Simulation summary

Within HSE06, MgRuO3 (R3c) is found to have a magnetic moment per atom of 0.40 μB/atom.
Within LDA, a two-dimensional crystal of WMoS4 (#8) (thickness 1 layer) is found to have an E_form of -1.10 eV/atom.
Within PBEsol, Li2H2SeO5 (P21) is found to have a mean atomic volume of 11.2 Å^3/atom. Measurements on it find a volume of 11.30 Å³/atom (293 K, diffraction).
The (100) face of t-HfO2 (thickness t = 8.9 Å) was studied in AM05 (remark: doubtful: it includes the strain energy of another functional's geometry), where its surface energy γ equals 1.58 J/m^2.
Within PBEsol, Rh2SiGe (#26) is found to have an a-axis length of 3.134 Å, a b-axis length of 6.439 Å, a c of 5.607 Å, a ρ of 8.998 g/cc, an average nearest-neighbor distance ⟨d_NN⟩ of 2.423 Å and a separation of the closest pair of atoms of 2.398 Å.
Within optB86b-vdW, a two-dimensional crystal of W2MoS3Se3 (#8) (2 monolayers) (remark: doubtful) is found to have a CBM depth below vacuum of 4.32 eV.
The (111) face of CdH2 (#225) (thickness t = 17.5 Å) was studied in r2SCAN (remark: doubtful: the cells may differ in a second way, such as a distortion that only some of them made, so their differences needn't come from the stated change), where its z_max − z_min of the slab's atomic positions equals 18.55 Å and its separation of the closest pair of atoms equals 1.711 Å.
Within PBE, the (11-20) face of NiAgAl2 (#166) (thickness t = 5.6 Å) is found to have an electronic density of states near the Fermi level (within about 0.2 eV) of 0.546 states/eV per atom.
Within SevenNet-0+D3(BJ) (machine-learned potential), GaInN2 (#156) is found to have a mean atomic volume of 13.6 Å^3/atom.
A slab model of the (001) surface of Co (thickness: approx. 9 Å) was studied in PBEsol (remark: doubtful), where its out-of-plane distance between the outermost atoms equals 6.803 Å.
Within PBE, a sheet of 1T-HfSe2 (P-3m1) (2 layers) is found to have a calculated electronic band gap of 0.42 eV. When bulk HfSe2 (P-3m1) is measured, the band gap is 1.24 eV (300 K, transmittance and thermoreflectance).
Within PBEsol, In4GaAlAs5P (#8) (remark: doubtful: it includes the strain energy of another functional's geometry) is found to have an excess enthalpy over a mechanical mixture of Cm In4GaAlAs6 and Cm In4GaAlP6 of 3.774 meV/atom.